Simulation summary

PBEsol run on CdGa4P4S (R3m) (remark: without LO-TO splitting) finished: highest zone-center phonon frequency = 376 cm⁻¹
r2SCAN+D3(BJ)-ATM run on Rb2SnBrI3 (Immm) (remark: without LO-TO splitting) finished: highest zone-center phonon frequency = 106 cm⁻¹
HSE06+D3 run on YTeBr (Pmmn, no. 59), +1% isotropic strain within the (001) plane (remark: without LO-TO splitting) finished: highest zone-center phonon frequency = 197 cm⁻¹
PBEsol run on Zn₂Cu₂ZrSr (P-3m1, no. 164) (remark: without LO-TO splitting) finished: highest zone-center phonon frequency = 205 cm⁻¹
PBEsol run on CaCs₂Cl₂I₂ (I4/mmm, no. 139), uniaxial strain ε = +3% along [100] (remark: without LO-TO splitting) finished: highest zone-center phonon frequency = 259 cm⁻¹
HSE06 run on monoclinic Mo₂HfO₈ (C2/c, no. 15), uniaxial strain ε = +1.5% along [100] (remark: without LO-TO splitting) finished: highest zone-center phonon frequency = 1070 cm⁻¹
PBEsol run on InPtRhSc (I-4m2, no. 119) (remark: without LO-TO splitting) finished: highest zone-center phonon frequency = 257 cm⁻¹
PET-OMAD-S (machine-learned potential) run on ZrY₂P₃ (I4/mmm, no. 139) (remark: without LO-TO splitting) finished: highest zone-center phonon frequency = 337 cm⁻¹
PBEsol run on Na₂KH₃ (Immm, no. 71) (remark: without LO-TO splitting) finished: highest zone-center phonon frequency = 941 cm⁻¹
PBEsol run on TaMoCoPt (Pmmm) (remark: without LO-TO splitting) finished: highest zone-center phonon frequency = 250 cm⁻¹
optPBE-vdW run on HgCd₂Se₃ (Cc, no. 9) (remark: without LO-TO splitting) finished: highest zone-center phonon frequency = 177 cm⁻¹
PBEsol run on GeSi₂ (I4₁/amd, no. 141), uniaxial strain ε = -1% along [100] (remark: without LO-TO splitting) finished: highest zone-center phonon frequency = 488 cm⁻¹
PBEsol run on Zn₃CdGeO₆ (R3m, no. 160) (remark: without LO-TO splitting) finished: highest zone-center phonon frequency = 581 cm⁻¹
PBEsol run on L12 GaFe₃ (Pm-3m, no. 221) (remark: without LO-TO splitting) finished: highest zone-center phonon frequency = 301 cm⁻¹
PBEsol run on Ir₂TiCaGe (I-4m2, no. 119) (remark: without LO-TO splitting) finished: highest zone-center phonon frequency = 297 cm⁻¹
PET-OMat-S (machine-learned potential) run on Ni₂HfSi₂ (I4/mmm, no. 139), constrained to the TiNi₂Si₂ lattice (remark: without LO-TO splitting) finished: highest zone-center phonon frequency = 529 cm⁻¹
MACE-MPA-0 (machine-learned potential) run on Pt₂YLa (Amm2, no. 38), -0.8% isotropic strain within the (001) plane (remark: without LO-TO splitting) finished: highest zone-center phonon frequency = 128 cm⁻¹
PET-OMat-S (machine-learned potential) run on Sc₂HgSe₄ (P-42m, no. 111) (remark: without LO-TO splitting) finished: highest zone-center phonon frequency = 268 cm⁻¹
rVV10 run on SbF₃ (Ama2, no. 40), at p = 0.5 GPa (remark: without LO-TO splitting) finished: highest zone-center phonon frequency = 519 cm⁻¹
PBEsol run on InGa2AlO6 (R-3), -0.75% biaxial strain in the (0001) plane (remark: without LO-TO splitting) finished: highest zone-center phonon frequency = 689 cm⁻¹
r2SCAN run on Cu₂SrSiS₃Se (P1, no. 1), +0.8% isotropic strain within the (001) plane (remark: without LO-TO splitting) finished: highest zone-center phonon frequency = 507 cm⁻¹
MACE-MPA-0 (machine-learned potential) run on InCsS₂ (R-3m, no. 166) (remark: without LO-TO splitting) finished: highest zone-center phonon frequency = 261 cm⁻¹
LDA run on Sc₂H₂IBr₃ (P3m1, no. 156) (remark: without LO-TO splitting) finished: highest zone-center phonon frequency = 1076 cm⁻¹
HSE06 run on PbBaSO₆ (P312, no. 149) (remark: without LO-TO splitting) finished: highest zone-center phonon frequency = 744 cm⁻¹
r2SCAN run on In6NP2As3 (P3m1), +1% biaxial strain in the (0001) plane (remark: without LO-TO splitting) finished: highest zone-center phonon frequency = 500 cm⁻¹
PBEsol run on InCu₂Mg₃ (P4/mmm, no. 123) (remark: doubtful: the k-mesh, or the interpolation on it, may be too coarse; without LO-TO splitting) finished: highest zone-center phonon frequency = 262 cm⁻¹
HSE06 run on D022 Pd₃Ta, uniaxial strain ε = +3.6% along [100] (remark: without LO-TO splitting) finished: highest zone-center phonon frequency = 212 cm⁻¹
HSE06+D3 run on NaH₂N (P-42₁m, no. 113), -1% isotropic strain within the (001) plane (remark: without LO-TO splitting) finished: highest zone-center phonon frequency = 3443 cm⁻¹ [experiment: unstrained NaH2N (Fddd): highest zone-centre phonon = 3258 cm⁻¹ (powder, 295 K, Raman spectroscopy)]
r2SCAN run on Al₃PNSb (P3m1, no. 156) (remark: without LO-TO splitting) finished: highest zone-center phonon frequency = 725 cm⁻¹
PBEsol run on AlGa₂P₃ (P6₃mc, no. 186) (remark: without LO-TO splitting) finished: highest zone-center phonon frequency = 460 cm⁻¹
MACE-MPA-0 (machine-learned potential) run on antiperovskite CuMn₃N (remark: not the ground state; without LO-TO splitting) finished: highest zone-center phonon frequency = 645 cm⁻¹
MACE-MPA-0 (machine-learned potential) run on Ga₄N₂AsSb (P3m1, no. 156) (remark: without LO-TO splitting) finished: highest zone-center phonon frequency = 499 cm⁻¹